Simulation summary

SnSSe, neutral Se-on-S antisite (site 2 of 3) in a sheet, 27-atom cell; RPBE; calculated max. energy gap near E_F: 0.943 eV; calculated occupied-unoccupied gap: 0.943 eV
Al3PAs2 (Cc, no. 9); HSEsol; calculated max. energy gap near E_F: 2.050 eV; calculated occupied-unoccupied gap: 2.050 eV
ordered Hf0.5Zr0.5O2 (P21, no. 4), neutral missing oxygen atom (site 3 of 4), supercell of 24 atoms; PBE0@PBE; calculated max. energy gap near E_F: 3.822 eV; calculated occupied-unoccupied gap: 2.358 eV
polar orthorhombic hafnia (Pca21, no. 29), niobium atom occupying a hafnium lattice site, doped with 25% niobium; HSEsol; calculated max. energy gap near E_F: 3.082 eV; calculated occupied-unoccupied gap: 1.255 eV; total spin magnetic moment of the cell: 1 Bohr magnetons; largest atomic spin magnetic moment: 0.833 Bohr magnetons [observed: undoped HfO2 (phase not stated): band gap = 5.5 eV (bulk)]
Zn2MgO3 (Imm2, no. 44), +1% biaxial epitaxial strain on (100), i.e. {110} referred to the cubic parent cell; HSE06@PBE; calculated max. energy gap near E_F: 3.162 eV; calculated occupied-unoccupied gap: 3.162 eV [observed: Zn2MgO3 (alloy, P63mc): band gap = 3.99 eV (film, optical transmission)]
Al2GaN3 (R3, no. 146); r2SCAN; calculated max. energy gap near E_F: 3.732 eV; calculated occupied-unoccupied gap: 3.732 eV [observed: Al2GaN3 (alloy, P63mc): band gap = 4.87 eV (film, optical transmittance and reflectance)]
m-lanthanum niobate; r2SCAN; calculated max. energy gap near E_F: 4.563 eV; calculated occupied-unoccupied gap: 4.563 eV [observed: band gap = 4.35 eV (monoclinic fergusonite, powder, UV-vis diffuse reflectance)]
Al2Cs2As2O7 (C2, no. 5), chlorine atom occupying an oxygen lattice site (site 2 of 3), site fraction 1/14; r2SCAN+D4; calculated max. energy gap near E_F: 3.701 eV; calculated occupied-unoccupied gap: 0.000 eV
ordered Cd0.75Zn0.25Te (Amm2, no. 38), neutral cadmium antisite on the zinc site, supercell of 32 atoms; r2SCAN; calculated max. energy gap near E_F: 1.212 eV; calculated occupied-unoccupied gap: 1.212 eV
Ta2LiKO6 (C2, no. 5), neutral missing tantalum atom (site 2 of 2), supercell of 30 atoms; LAK (remark: doubtful: the moment doesn't fit the electron count, so bands are partly filled on this k-mesh); calculated max. energy gap near E_F: 2.840 eV; calculated occupied-unoccupied gap: 0.000 eV
ordered Ge0.8125Si0.1875 (Cm, no. 8); r2SCAN; calculated max. energy gap near E_F: 0.471 eV; calculated occupied-unoccupied gap: 0.471 eV
InAlN2 (R-3m); LDA; calculated max. energy gap near E_F: 1.866 eV; calculated occupied-unoccupied gap: 1.866 eV [observed: Al0.5In0.5N (alloy, wurtzite, P63mc): optical gap = 2.56 eV (film, sputtered on sapphire, degenerate n-type 10^20-10^21 cm-3, Burstein-Moss shifted)]
Si6Ge5Sn (P3m1, no. 156), gallium atom occupying a silicon lattice site (site 4 of 6), doped with 5.56% gallium; LAK; calculated max. energy gap near E_F: 0.492 eV; calculated occupied-unoccupied gap: 0.000 eV
NiSi3P4 (I-42m, no. 121), neutral lithium in an interstitial position, supercell of 32 atoms; LDA; calculated max. energy gap near E_F: 0.268 eV; calculated occupied-unoccupied gap: 0.000 eV
sphalerite (zinc sulphide), neutral missing zinc atom, supercell of 32 atoms; PBE (remark: doubtful: the moment doesn't fit the electron count, so bands are partly filled on this k-mesh); calculated max. energy gap near E_F: 2.057 eV; calculated occupied-unoccupied gap: 0.000 eV [observed: undoped ZnS (sphalerite, F-43m): band gap = 3.67 eV]
Al6Te2SSe3, arsenic atom occupying a selenium lattice site (site 2 of 2) in a sheet, site fraction 1/9; PBE; calculated max. energy gap near E_F: 1.338 eV; calculated occupied-unoccupied gap: 0.269 eV
Mg4AsBr3Cl2 (P-62m, no. 189), copper atom occupying a magnesium lattice site (next to 2 As and 3 Br), doped with 25% copper; HSE06 (remark: doubtful); calculated max. energy gap near E_F: 0.749 eV; total spin magnetic moment of the cell: 0.333 Bohr magnetons; largest atomic spin magnetic moment: 0.119 Bohr magnetons
ordered SnS1.5Se0.5, neutral missing selenium atom in a sheet, supercell of 36 atoms; HSE03; calculated max. energy gap near E_F: 1.185 eV; calculated occupied-unoccupied gap: 1.185 eV
ordered Mg0.2Zn0.8O (Cm, no. 8); HSE06@PBE; calculated max. energy gap near E_F: 2.904 eV; calculated occupied-unoccupied gap: 2.904 eV [observed: Mg0.2Zn0.8O (alloy, wurtzite, P63mc): optical gap = 3.75 eV (film, 300 K, nominal composition, Mg fraction 0.1725 by EDX, Tauc plot of absorption)]
Hf2N2S (Immm, no. 71); r2SCAN; calculated max. energy gap near E_F: 2.503 eV; calculated occupied-unoccupied gap: 2.503 eV
CsKF2 (P4/mmm), Sr substituting for Cs, 1 in 8; PBE; calculated max. energy gap near E_F: 4.749 eV; calculated occupied-unoccupied gap: 0.000 eV
ZrPCl (P3m1, no. 156), at a (0001) biaxial strain of +2.4%; HSE03; calculated max. energy gap near E_F: 2.378 eV; calculated occupied-unoccupied gap: 2.378 eV
TiCl3, Hg substituting for Ti in a sheet, 1 in 8; PBE; calculated max. energy gap near E_F: 1.796 eV; calculated occupied-unoccupied gap: 0.045 eV
ordered AlSb0.5As0.5 (P-4m2, no. 115), selenium atom occupying an arsenic lattice site, site fraction 1/8; PBE+D3(BJ); calculated max. energy gap near E_F: 0.645 eV; calculated occupied-unoccupied gap: 0.000 eV
Ge2SiN4 (Pm, no. 6); HSE06@PBE; calculated max. energy gap near E_F: 4.431 eV; calculated occupied-unoccupied gap: 4.431 eV
Hf3N2O3 (Cmcm, no. 63); PBE0+D3(BJ); calculated max. energy gap near E_F: 5.337 eV; calculated occupied-unoccupied gap: 5.337 eV
Cd9TeSe8 (Cm), middle pair; HSE06; calculated max. energy gap near E_F: 1.579 eV; calculated occupied-unoccupied gap: 1.579 eV
disodium chromate (Cmcm, no. 63); r2SCAN+rVV10 (remark: doubtful); calculated max. energy gap near E_F: 3.111 eV; calculated occupied-unoccupied gap: 3.111 eV
zinc-blende gallium(III) phosphide; PBE0@PBE; calculated max. energy gap near E_F: 2.977 eV; calculated occupied-unoccupied gap: 2.977 eV [observed: band gap = 2.24 eV (p-type)]
ordered In0.25Ga0.75Se (Cm, no. 8); PBE+D2; calculated max. energy gap near E_F: 0.558 eV; calculated occupied-unoccupied gap: 0.558 eV
molybdenum sulfide selenide (P-3m1, no. 164); HSE06@PBE; calculated max. energy gap near E_F: 1.086 eV; calculated occupied-unoccupied gap: 1.086 eV [observed: MoSeS (P3m1): band gap = 1.96 eV (film, 1 layer, 13 K, scanning tunnelling spectroscopy)]
ZnSn3O4 (Pmm2, no. 25), neutral missing oxygen atom (next to 4 Sn), supercell of 32 atoms; PBEsol+D3; calculated max. energy gap near E_F: 0.288 eV; calculated occupied-unoccupied gap: 0.288 eV